DFT results

Q: What does r2SCAN give for Ca<sub>2</sub>Cu<sub>2</sub>Ga (Immm)?
A: The formation energy per atom is -0.30 eV/atom.

Task: estimate the HSE06 result for NdCuOTe (P4/nmm) (remark: 4f levels left out).
Answer: theoretical energy gap 2.25 eV
In experiments on it, the band gap is 2.26 eV (293 K, optical absorption edge).

Task: estimate the r2SCAN result for CuTh<sub>2</sub>PN<sub>2</sub> (P6<sub>3</sub>/mmc).
Answer: magnetization M 0.00 μB per atom

Task: estimate the phonons alone in PBEsol, at 300 K result for LiNiRhGe (F-43m).
Answer: electron mean free path at 300 K 18.1 nm